First-principles data

Compound  Symmetry  Method  Energy of formation [eV per atom]  experiment
bismuth iron osmium oxide (Bi2FeOs3O14)  C2/m  r²SCAN  -1.09  -
CrAsTe3  Pmc21  r2SCAN+rVV10  -0.24  -
HfTiO4  P-4m2  HSE06  -3.26  HfTiO4 (orthorhombic alpha-PbO2 type, disordered, Pbcn): formation enthalpy = -2034 kJ/mol (powder, 298 K, oxide-melt solution calorimetry with tabulated oxide enthalpies)
WReRh  Ama2  r²SCAN  -0.01  -
chromium fluoride (Cr3F7)  C2/c  r2SCAN+U  -2.81  -
Li2GeO3  Cmc21  r2SCAN+rVV10  -2.16  -
NaB2F7  Cmcm  GGA-PBE  -2.90  -
ordered Cs0.75Rb0.25O  C2  r²SCAN  -1.12  -